Computed values

Compound; Space group; Case; Method; Remark; Result; measured
BaGe; Cmcm, No. 63; -; revPBE; -; "electronic DOS in a window of about ±0.2 eV centered on the Fermi energy 0.301 states/eV per atom; average v_F 4.337 10⁵ m/s"; -
PbTe; Fm-3m, No. 225; using the SnTe cell parameters; WC; -; calculated band gap E_g 0.47 eV; unstrained PbTe (rock salt, Fm-3m): band gap 0.32 eV (300 K, earlier experiment)
BaFe2PSb; I4mm; -; MACE-MPA-0 (machine-learned potential); -; volume 20.3 Å3/atom; -
Li2SrGa2; I4/mmm, No. 139; ε_biax = +1% in the (001) plane; PBEsol; -; volume 21.7 Å3/atom; -
Sc2In3AlN6; Amm2; -; r²SCAN; -; m_h* (harmonic average over directions) 1.552 m_e; -
Ge3Si3N8; R3, No. 146; -; PBE; doubtful: it includes the strain energy of another functional's geometry; formation enthalpy -0.52 eV per atom; -
ZrSiC2; R3m, No. 160; -; PBEsol; -; formation enthalpy 0.03 eV per atom; -
RbK2Mn2F7; I4/mmm; -; PBE+U; -; max. atomic spin moment m_s 4.660 Bohr magnetons; -
Ga6AlSb7; Imm2, No. 44; under 6 GPa; LAK; -; m_h* (harmonic average over directions) 0.120 m_e; -
Co3IrSi4; R3, No. 146; -; GFN1-xTB (tight binding); without LO-TO splitting; top zone-centre optical mode 387 cm⁻¹; -
AlSb; P6_3/mmc, No. 194; -; PBEsol; -; formation enthalpy 0.01 eV per atom; AlSb (zincblende, F-43m): formation enthalpy -50.2 kJ/mol (300 K)
W3MoS3Se5; P3m1, No. 156; ε_biax = -1.2% in the (0001) plane; PBE+D3(BJ); -; volume 18.5 Å3/atom; -
B8 BaO; -; (0001) in-plane biaxial strain of +1%, no out-of-plane cell relaxation; r²SCAN; -; calculated band gap E_g 2.87 eV; unstrained BaO (Fm-3m): band gap 4.2 eV (single crystal)
ScInN2; P4/mmm; +1% uniaxial strain along [001], other dimensions held; HSEsol; -; calculated lowest direct band-gap energy E_dir 2.177 eV; -
WMoTe4; Cc, No. 9; -; rev-vdW-DF2; -; calculated lowest direct band-gap energy E_dir 0.879 eV; -
ScAlN2; P3m1, No. 156; -3.6% uniaxial strain parallel to [11-20]; PBE; -; calculated lowest direct band-gap energy E_dir 3.118 eV; -